Calculated properties

1. BAlSb<sub>2</sub> (P-4m2, No. 115): DFT (PBEsol) (remark: without LO-TO splitting) highest Γ-point phonon frequency 511 cm-1
2. L12 PdAu3 (Pm-3m): DFT (PBEsol) (remark: without LO-TO splitting) highest Γ-point phonon frequency 174 cm-1
3. SnSiS4 (P2/m): PET-OMAD-S+D3(BJ) (machine-learned potential) (remark: without LO-TO splitting) highest Γ-point phonon frequency 477 cm-1
4. CuPt-ordered Ga2PAs (R3m): DFT (PBE) (remark: without LO-TO splitting) highest Γ-point phonon frequency 337 cm-1
5. MnTaC<sub>2</sub> (Amm2, No. 38): PET-OMat-S (machine-learned potential) (remark: without LO-TO splitting) highest Γ-point phonon frequency 765 cm-1
6. W<sub>2</sub>MoO<sub>9</sub> (P-3m1, No. 164): PET-MAD-S 1.6 (machine-learned potential) (remark: without LO-TO splitting) highest Γ-point phonon frequency 970 cm-1
7. L12 Ag<sub>3</sub>In: MACE-MPA-0 (machine-learned potential) (remark: without LO-TO splitting) highest Γ-point phonon frequency 132 cm-1
8. Si<sub>3</sub>Sn (P-4m2, No. 115), -0.8% biaxial strain in the (001) plane: GFN1-xTB (tight binding) (remark: without LO-TO splitting) highest Γ-point phonon frequency 461 cm-1
9. Tl2TaNbO6 (P4/mmm): DFT (PBEsol) (remark: without LO-TO splitting) highest Γ-point phonon frequency 722 cm-1
10. fluorite-type Al<sub>2</sub>Cu, +3% biaxial strain in the (001) plane: EAM (force field) (remark: without LO-TO splitting) highest Γ-point phonon frequency 334 cm-1
11. ordered Cd₀.₅Mg₀.₅Cl₂ (C2/m, no. 12): r2SCAN+D3(BJ) (remark: without LO-TO splitting) highest Γ-point phonon frequency 301 cm-1
12. Co<sub>4</sub>GeSi<sub>3</sub> (R3, No. 146), +1.5% uniaxial strain along [0001], other dimensions held: MACE-MPA-0 (machine-learned potential) (remark: without LO-TO splitting) highest Γ-point phonon frequency 393 cm-1
13. LiCu<sub>4</sub>PAs<sub>2</sub> (P4/mmm, No. 123): PET-MAD-S 1.6 (machine-learned potential) (remark: without LO-TO splitting) highest Γ-point phonon frequency 508 cm-1
14. TiSi<sub>2</sub> (Immm, No. 71): SevenNet-l3i5 (machine-learned potential) (remark: without LO-TO splitting) highest Γ-point phonon frequency 340 cm-1
15. Mg<sub>2</sub>PdZn (P4/mmm, No. 123), +0.5% uniaxial strain along [001]: revPBE (remark: without LO-TO splitting) highest Γ-point phonon frequency 262 cm-1
16. MnCoPd (P3m1, No. 156): MACE-MPA-0 (machine-learned potential) (remark: without LO-TO splitting) highest Γ-point phonon frequency 220 cm-1
17. Al<sub>2</sub>PAs (P3m1, No. 156), +2% biaxial strain in the (0001) plane, other dimensions held: DFT (r2SCAN) (remark: without LO-TO splitting) highest Γ-point phonon frequency 456 cm-1
18. Ge3Si (R3m): DFT-LDA (remark: without LO-TO splitting) highest Γ-point phonon frequency 397 cm-1
19. InGa<sub>2</sub>P<sub>2</sub>As (P3m1, No. 156): DFT (PBEsol) (remark: without LO-TO splitting) highest Γ-point phonon frequency 352 cm-1
20. BaSi (Cmcm, No. 63): PET-OMat-S (machine-learned potential) (remark: without LO-TO splitting) highest Γ-point phonon frequency 334 cm-1
21. Zr<sub>2</sub>TiSiO<sub>8</sub> (I-4m2, No. 119): DFT (PBEsol) (remark: without LO-TO splitting) highest Γ-point phonon frequency 948 cm-1
22. MnCuTi<sub>2</sub>O<sub>6</sub> (R3, No. 146): PET-OMat-S (machine-learned potential) (remark: without LO-TO splitting) highest Γ-point phonon frequency 729 cm-1
23. K<sub>2</sub>Na<sub>2</sub>OI<sub>2</sub> (I4/mmm, No. 139): SevenNet-l3i5 (machine-learned potential) (remark: without LO-TO splitting) highest Γ-point phonon frequency 374 cm-1
24. Co<sub>2</sub>PdSi<sub>6</sub> (I4/mmm, No. 139): DFT (PBE) (remark: without LO-TO splitting) highest Γ-point phonon frequency 394 cm-1
25. Ga2AlN2Sb (P3m1): DFT (PBEsol) (remark: without LO-TO splitting) highest Γ-point phonon frequency 648 cm-1
26. AlN (F-43m, No. 216): DFT (PBE) (remark: without LO-TO splitting) highest Γ-point phonon frequency 636 cm-1 [measured: AlN (F-43m): highest zone-centre phonon 646 cm⁻¹ (film, infrared spectroscopic ellipsometry)]
27. PbHfMoO<sub>6</sub> (F-43m, No. 216), on the lattice of BaHfMoO6: DFT (PBE) (remark: without LO-TO splitting) highest Γ-point phonon frequency 853 cm-1
28. Al<sub>4</sub>Se<sub>3</sub>S (P3m1, No. 156): PET-OMAD-S+D3(BJ) (machine-learned potential) (remark: without LO-TO splitting) highest Γ-point phonon frequency 472 cm-1
29. SnSi<sub>3</sub>O<sub>8</sub> (C2, No. 5): rigid-ion Morse (force field) (remark: without LO-TO splitting) highest Γ-point phonon frequency 1057 cm-1
30. CuAu-type InGaP<sub>2</sub>, +0.75% uniaxial strain along [110]: GFN1-xTB (tight binding) (remark: without LO-TO splitting) highest Γ-point phonon frequency 334 cm-1 [measured: unstrained InGaP2 (alloy, F-43m): highest zone-centre phonon 372 cm⁻¹ (infrared transmission)]
31. Be<sub>3</sub>ZnO<sub>4</sub> (Amm2, No. 38), +1.5% uniaxial strain along [010]: DFT (PBE) (remark: without LO-TO splitting) highest Γ-point phonon frequency 876 cm-1
32. ZrPtS<sub>2</sub>Se<sub>2</sub>, two-dimensional structure, +1.5% biaxial strain in its plane: DFT (PBEsol) (remark: without LO-TO splitting) highest Γ-point phonon frequency 371 cm-1